Calculated properties

Q: What does PBE give for InB3As4 [R3m] (at 3 GPa)?
A: The density of states within about 0.2 eV of the Fermi level is 0.242 states/eV per atom.

Q: What does PBEsol give for CeRuSi [P4/nmm, #129]?
A: The net moment is 0.11 μB per atom.

Q: What does HSE06@PBE give for InAlPAs [Pmm2] (-1.5% biaxial strain in the (001) plane)?
A: The calculated band gap is 1.66 eV.

Task: estimate the PBE+U result for Cs$_{3}$RbFeO$_{3}$ [P$\bar{1}$, #2].
Answer: largest spin moment on one atom 3.660 μB

Task: estimate the r²SCAN+D4 result for In$_{3}$Al$_{2}$P$_{5}$ [I$\bar{4}$m2, #119] (+2% biaxial strain in the (001) plane, other dimensions held).
Answer: mean electron mass 0.15 electron masses

Q: What does PBE give for Mn$_{3}$Sn [P6$_{3}$/mmc, #194]?
A: The volume is 13.9 Å³ per atom.
Experiment gives it a volume of 15.77 Å³/atom (diffraction).

Task: estimate the SevenNet-0 (machine-learned potential) result for Ti$_{5}$S$_{8}$ [C2/m, #12] (+1.2% biaxial strain in the (001) plane).
Answer: energy relative to the unstrained cell 1.745 meV/atom and mean in-plane stress, positive in tension 1.244 GPa

Task: estimate the PBEsol result for ZnCdGeSiO$_{6}$ [R3, #146] (+3% uniaxial strain along [0001], other dimensions held).
Answer: energy relative to the unstrained cell 4.367 meV/atom and uniaxial stress, positive in tension 3.939 GPa

Q: What does PBE give for Nb$_{3}$Ni$_{20}$B$_{6}$ [Fm$\bar{3}$m, #225]?
A: The largest spin moment on one atom is 0.000 μB.

Q: What does r2SCAN give for TiWO$_{5}$ [Amm2, #38]?
A: The lattice constant a is 3.762 Å, the lattice constant b is 3.803 Å, the lattice constant c is 12.72 Å, the density is 5.688 g/cm³, the mean distance to the nearest neighbour is 1.883 Å and the shortest distance from O to its first shell of neighbours is 1.807 Å.

Task: estimate the PBEsol result for Cu3Au-type TiPt$_{3}$.
Answer: bulk modulus 268 GPa

Q: What does GFN1-xTB (tight binding) give for rutile titanium dioxide (-2.4% uniaxial strain along [001], other dimensions held)?
A: The mean electron mass is 1.09 electron masses.
In experiments on unstrained TiO2 (anatase, I41/amd), the electron mass is 1 m_e (single crystal).

Task: estimate the r2SCAN result for HfNbTi$_{2}$O$_{8}$ [Pmmm, #47] (at 16 GPa).
Answer: longest distance from Hf to its first shell of neighbours 2.023 Å and change in volume -5.763 %

Task: estimate the SCAN result for bcc antimony.
Answer: volume 26.2 Å³ per atom
When Sb (R-3m) is measured, the volume is 30.14 Å³/atom (diffraction).

Task: estimate the PBE result for ScTi$_{6}$Ta [P$\bar{6}$m2, #187].
Answer: volume 18.1 Å³ per atom

Q: What does PBEsol give for Ba$_{3}$ZrTi$_{2}$O$_{9}$ [P4/mmm, #123] (+3% shear strain between [100] and [001])?
A: The mean distance to the nearest neighbour is 2.148 Å, the shortest distance from Ti to its first shell of neighbours is 1.936 Å and the longest distance from Ti to its first shell of neighbours is 2.030 Å.

Task: estimate the PBEsol result for Eu$_{3}$Pd$_{4}$In$_{4}$ [I$\bar{4}$3m, #217].
Answer: density of states within about 0.4 eV of the Fermi level 1.477 states/eV per atom, spin polarisation near the Fermi level 64.08 % and largest spin moment on one atom 6.597 μB

Q: What does WC give for Ta$_{2}$MoWSi$_{8}$ [C222, #21]?
A: The calculated band gap is 0.00 eV.

Task: estimate the rev-vdW-DF2 result for Ge$_{2}$Ga$_{2}$S$_{5}$ [P$\bar{3}$m1, #164].
Answer: density 4.241 g/cm³, mean distance to the nearest neighbour 2.526 Å, lattice constant a 3.661 Å, lattice constant c 15.01 Å and mean distance from the S site to its first shell of neighbours 2.600 Å

Task: estimate the optB88-vdW result for Zr4Pt3NiGe4 [R3m].
Answer: hole mass (harmonic mean over directions) 0.484 m_e

Q: What does r2SCAN give for arsenic triiodide [R$\bar{3}$, #148] (at 2 GPa)?
A: The calculated band gap is 2.06 eV.
When AsI3 (R-3) at ambient pressure is measured, the band gap is 2.31 eV (90 K, indirect, optical absorption).

Task: estimate the PBE result for MoCrC2 [P-3m1].
Answer: volume 9.5 Å³ per atom

Q: What does LDA give for spinel mercury chromium sulfide?
A: The net moment is 0.85 μB per atom.
Measurements on it find a saturation moment per atom of 0.8571 μB (2 K, SQUID magnetometry).

Q: What does HSE06@PBE give for Rh2O3(II)-type gallium(III) oxide (-1.2% biaxial strain in the (001) plane)?
A: The calculated band gap is 4.28 eV.
In the lab, unstrained Ga2O3 (beta, monoclinic, C2/m) shows a band gap of 4.6 eV (powder, 300 K, diffuse reflectance).

Q: What does PBE give for Ti$_{2}$CSn MAX phase (+0.8% biaxial strain in the (0001) plane)?
A: The density of states within about 0.2 eV of the Fermi level is 0.454 states/eV per atom.

Q: What does PBEsol give for LaIrSi3 [I4mm] (-0.75% biaxial strain in the (110) plane)?
A: The calculated band gap is 0.00 eV.
Experimentally, unstrained LaIrSi3 (I4mm) has a band gap of 0 eV (a metal, no gap).

Q: What does AM05 give for Al$_{4}$P$_{3}$As [P$\bar{4}$m2, #115]?
A: The elastic Debye temperature is 486.6 K.

Task: estimate the PBE0 result for Mg$_{4}$Te$_{3}$Se [P$\bar{4}$3m, #215].
Answer: calculated smallest direct gap 3.654 eV

Q: What does PBE give for strontium plumbate [P3m1, #156]?
A: The energy of formation is -1.53 eV per atom.
In the lab, SrPbO3 (Pnma) shows a formation enthalpy of -949.4 kJ/mol (powder, 298.15 K, isoperibol solution calorimetry in 6M HCl).

Q: What does MACE-MPA-0 (machine-learned potential) give for WTiGe2Si2 [P4mm] (remark: without LO-TO splitting)?
A: The top optical phonon is 296 cm⁻¹.

Task: estimate the PET-MAD-S 1.6 (machine-learned potential) result for ZrTi$_{3}$Si$_{4}$ [Cc, #9] (+1.5% biaxial strain in the (001) plane).
Answer: volume 15.9 Å³ per atom

Task: estimate the AM05 result for Sr$_{2}$ZrSnO$_{6}$ [P4/m, #83] (+2% biaxial strain in the (001) plane).
Answer: hole mass (harmonic mean over directions) 1.171 m_e